Calculated properties

Formula, Symmetry, Case, Functional, Remark, Result, experiment
HfV3C4, "Pmm2, #25", -, DFT (r2SCAN), -, volume 12 Å³/atom, -
BCl, P42/nmc, -, DFT (LDA), without LO-TO splitting, highest zone-center phonon frequency 1379 cm-1, highest zone-centre phonon 1302 cm⁻¹ (Raman and infrared spectroscopy)
Sr2HfAlO6, "Fm-3m, #225", -, DFT (PBEsol), -, lowest optical phonon at the zone centre (negative if imaginary) 57.62 cm⁻¹; electron-phonon coupling constant λ 0.149; electrons' mean free path at 300 K 6.788 nm, -
1T-palladium diselenide, "P-3m1, #164", +2% uniaxial strain along [0001], SCAN, -, volume 21 Å³/atom, unstrained PdSe2 (Pbca): volume 21.20 Å³/atom (diffraction)
LaRhAl4Si2, "P4/mmm, #123", -, PET-OMAD-S (machine-learned potential), -, volume 18 Å³/atom, -
Fe4SbAs, "Imma, #74", -, PBEsol+SOC, -, net magnetic moment 1.6 μB/atom, -
Be3Zn2S5, R3m, -, MACE-MPA-0+D3(BJ) (machine-learned potential), -, volume 16 Å³/atom, -
LaIn2NC2, "P-3m1, #164", -, WC, -, computed band gap 0.0 eV, -
Sr3CaMg2, "P4/mmm, #123", -, vdW-DF3-opt1, doubtful: it includes the strain energy of another functional's geometry, formation energy 0.0 eV/atom, -
Sc2CuGa3, P3m1, -, r2SCAN+rVV10, -, formation energy -0.7 eV/atom, -
WTi2Si6, C222, -, DFT (PBEsol), -, volume 14 Å³/atom, -
CsKPdGe2, "P-6m2, #187", -1% biaxial strain in the (10-10) plane, B3LYP, -, lowest optical phonon at the zone centre (negative if imaginary) 17.56 cm⁻¹, -